Experiment gives ZnSb2O4 (P42/mbc) a volume of 15.28 Å³/atom (diffraction). r2SCAN+rVV10 predicts that ZnSb2O4 (zinc antimonite) in Pbcm, no. 57 has a volume per atom of 15.7 Å3/atom.
r2SCAN+D4 predicts that Cu2BiSbS4(012) surface in P21/m, no. 11 has a specific surface energy of 0.46 J/m2.
r²SCAN predicts that Cu3Zr3GeSi2 in Fmmm, no. 69 has a shear modulus of 95 GPa and a Young modulus of 234 GPa.
r²SCAN gives MoPt3 in C2/m a volume per atom of 15.2 Å3/atom.